When Cu3Au-type Cu3Pt (under biaxial strain of +2.4% in the (001) plane, other dimensions fixed) is calculated with HSE, the theoretical Eg is 0.00 eV. Measurements on unstrained Cu3Pt (ordered L1_2, Pm-3m) find a band gap of 0 eV (metallic, no gap).

When Ta2TiSi2C5 (space group P3m1) (-4.5% biaxial strain in the (11-20) plane) is calculated with PET-OMAD-S (machine-learned potential), the strain energy per atom is 58.45 meV per atom and the avg. in-plane stress (+ = tension) is -16.39 GPa.

We ran GGA-PBEsol on hexagonal Zn3Pt2Sc (space group P6/mmm) (ε_biax = -0.5% in the (0001) plane) and found that its density of states N(E) averaged over approximately EF ± 0.2 eV is 0.544 states/eV per atom, its strain energy per atom is 0.603 meV per atom and its avg. in-plane stress (+ = tension) is -1.304 GPa.

When tetragonal Al4ZnSi (space group I4_1/amd) is calculated with GGA-PBEsol, the density of states N(E) averaged over approximately EF ± 0.4 eV is 0.381 states/eV per atom.

We ran r²SCAN on MgCdZn2S4 (space group R3m) and found that its electron effective mass is 0.21 m₀.

We ran LDA on alpha-Li2O (ε_biax = -1.5% in the (110) plane) and found that its V/N is 7.4 Å³ per atom. When unstrained Li2O (Fm-3m) is measured, the volume is 8.26 Å³/atom (diffraction).

We ran AM05 on rhombohedral LiPdBa2 (space group R3m) (remark: doubtful: it includes the strain energy of another functional's geometry) and found that its formation energy from the elements is -0.24 eV/atom.

We ran GGA-PBEsol on L10 PdNi (remark: doubtful) and found that its theoretical Eg is 0.00 eV.

We ran vdW-DF-cx on cubic ordered Mg0.75Hg0.25S (space group P-43m) and found that its electron effective mass is 0.21 m₀.

When monoclinic Al2Ga2N3As (space group Pm) is calculated with r²SCAN, the lattice constant a is 5.447 angstrom, the length of lattice vector b is 3.340 angstrom, the c-axis length is 5.824 angstrom, the D_calc is 4.863 g cm⁻³, the average nearest-neighbor distance is 1.997 angstrom and the β (conventional cell) is 90.53 degrees.

We ran rev-vdW-DF2 on low-pressure Mg3BN3 (under biaxial strain of +1.5% in the (0001) plane, other dimensions fixed) and found that its strain energy per atom is 4.082 meV per atom and its avg. in-plane stress (+ = tension) is 3.256 GPa.

When rhombohedral HfSrF6 (space group R-3m) is calculated with SevenNet-0 (machine-learned potential), the formation energy from the elements is -3.81 eV/atom.

When cubic AlGaPdNi (space group F-43m) is calculated with GGA-PBEsol, the theoretical Eg is 0.00 eV.

When monoclinic AgCuRbFrTe2 (space group C2/m) is calculated with HSE, the V/N is 35.4 Å³ per atom.

When cubic Zr3Mg (space group Pm-3m) is calculated with HISS+SOC, the density of states N(E) averaged over approximately EF ± 0.2 eV is 0.758 states/eV per atom.

When MgCd2As2 (space group P-3m1) is calculated with MACE-MPA-0 (machine-learned potential), the formation energy from the elements is -0.23 eV/atom.

When monoclinic InCd2KTeSe3 (space group Cm) is calculated with r2SCAN+D3(BJ)-ATM, the formation energy from the elements is -0.79 eV/atom.

When La2Ni2ON3 (space group Fmmm) is calculated with GAM, the density of states N(E) averaged over approximately EF ± 0.4 eV is 0.863 states/eV per atom.

When La2AgSi (space group Pmmm) is calculated with optB88-vdW, the theoretical Eg is 0.00 eV.

We ran PET-MAD-S 1.6 (machine-learned potential) on tetragonal VNb2HfC4 (space group I4/mmm) and found that its formation energy from the elements is -0.73 eV/atom.

When Al2Ir (space group Pmmm) (on the lattice of Al2Cu) is calculated with r2SCAN-L (remark: doubtful: it relaxed to a cell whose proportions differ from the given one's by over 8%), the density of states N(E) averaged over approximately EF ± 0.2 eV is 0.334 states/eV per atom.

We ran GGA-PBEsol on β-NaFeO2-type ZnGeN2 and found that its V/N is 11.3 Å³ per atom. As measured, it has a volume of 11.40 Å³/atom (diffraction).

We ran HSE on Ga2Al3Sb5 (space group I-4m2) and found that its theoretical Eg is 1.29 eV.

We ran HSE on C15b Laves phase Ni4MgCa (remark: without LO-TO splitting) and found that its maximum zone-center phonon frequency (no LO-TO splitting) is 283 cm^-1.

When rhombohedral ordered Cd0.5Mg0.5Se0.25Te0.75 (space group R3m) is calculated with vdW-DF-cx, the formation energy from the elements is -0.68 eV/atom.

When tetragonal CoHfGe2 (space group P4/nmm) is calculated with PET-OMat-S (machine-learned potential), the bulk modulus B0 is 131 GPa.

When orthorhombic CuBiO4 (space group Cmmm) (ε_biax = -0.5% in the (001) plane) is calculated with PBEsol+DMFT, the largest screened d-shell local moment in the paramagnetic phase is 0.334 μB, the largest instantaneous d-shell moment m_inst is 0.988 μB and the ratio of the quasiparticle effective mass to the band mass is 1.529.

We ran EAM (force field) on Ti2AgAl8 (space group P4/mmm) (remark: without LO-TO splitting) and found that its maximum zone-center phonon frequency (no LO-TO splitting) is 292 cm^-1.

When cubic ReV (space group Pm-3m) is calculated with r²SCAN, the formation energy from the elements is -0.45 eV/atom.

When rhombohedral SnMgCl6 (space group R-3) is calculated with HSE, the elastic tensor component C13 is 18.45 GPa, the elastic tensor component C33 is 62.02 GPa, the elastic tensor component C44 is 22.97 GPa, the polycrystalline Poisson's ratio ν (Hill average) is 0.200, the longitudinal wave speed cL in a polycrystal is 4.024 km/s and the transverse elastic wave velocity in the polycrystal is 2.464 km/s.

When orthorhombic TaCs3Se2Po2 (space group Fmm2) is calculated with GGA-PBEsol, the D_calc is 5.370 g cm⁻³, the average nearest-neighbor distance is 2.896 angstrom, the c-axis length is 9.160 angstrom and the avg. 1NN shell distance (Cs site) is 3.729 angstrom.

We ran optB88-vdW on Mo2Ag2Cu (space group I4mm) (at 4 GPa) and found that its V/N is 15.2 Å³ per atom.